Calculated properties

crystal & symmetry & case & functional & result & observed \\
\hline
Ta$_2$Nb$_3$ & R$\bar{3}$m & - & r²SCAN & average DOS within approximately ±0.2 eV of the Fermi level 1.246 states/eV per atom; G$_H$ 51.33 GPa; VRH-averaged elastic modulus E 141.1 GPa; single-crystal elastic constant C11 249.4 GPa; single-crystal elastic constant C12 153.8 GPa; single-crystal elastic constant C13 153.9 GPa & - \\
TaIr$_2$Al & P4/mmm & - & GGA-PBEsol & average DOS within approximately ±0.2 eV of the Fermi level 0.418 states/eV per atom; average band velocity magnitude at E$_F$ 7.126 10⁵ m/s; G$_H$ 143.6 GPa; VRH-averaged elastic modulus E 366.5 GPa; single-crystal elastic constant C11 489.6 GPa; single-crystal elastic constant C12 143.2 GPa & - \\
bcc Na & - & +2.25% shear strain between [110] and [001] & GGA-PBE & average DOS within approximately ±0.2 eV of the Fermi level 0.458 states/eV per atom; average band velocity magnitude at E$_F$ 10.73 10⁵ m/s; intraband plasma frequency ω$_p$ (isotropic average) 6.052 eV; ⟨ρλ⟩ (orientational average) 13.92 10⁻¹⁶ Ω m²; ΔE vs. the undeformed cell 0.209 meV atom⁻¹; shear stress σ$_s$ 0.109 GPa & unstrained Na (Im-3m): plasma energy = 5.7 eV (Drude fit to optical data) \\
TiGa$_2$ & P6/mmm & - & LDA & average DOS within approximately ±0.2 eV of the Fermi level 0.991 states/eV per atom; average band velocity magnitude at E$_F$ 2.466 10⁵ m/s; largest on-site spin moment 0.000 Bohr magnetons & - \\